Simulation summary

1. InGaSeTe [P4/mbm]: MACE-MPA-0 (machine-learned potential) ΔEf -0.42 eV per atom
2. L12 Fe₃Ge: RPBE ΔEf -0.08 eV per atom
3. boron nitride [P6₃/mmc, no. 194]: MACE-MPA-0 (machine-learned potential) ΔEf 0.36 eV per atom; vs experiment: BN (hexagonal, P63/mmc): formation enthalpy -254.4 kJ/mol (298 K)
4. Cu₂AuAl [F4̄3m, no. 216]: PET-MAD-S 1.6 (machine-learned potential) ΔEf -0.21 eV per atom
5. ZrWSe₄ [Pc, no. 7]: PW91 (remark: doubtful: it includes the strain energy of another functional's geometry) ΔEf -0.59 eV per atom
6. wolframite InTaO4 [P2/c]: MACE-MPA-0 (machine-learned potential) ΔEf -2.52 eV per atom
7. LaCaBi [I4/mmm, no. 139]: SevenNet-0 (machine-learned potential) ΔEf -0.74 eV per atom
8. aluminium antimonide [F4̄3m, no. 216]: rSCAN (remark: doubtful: it includes the strain energy of another functional's geometry) ΔEf -0.29 eV per atom; vs experiment: formation enthalpy -50.4 kJ/mol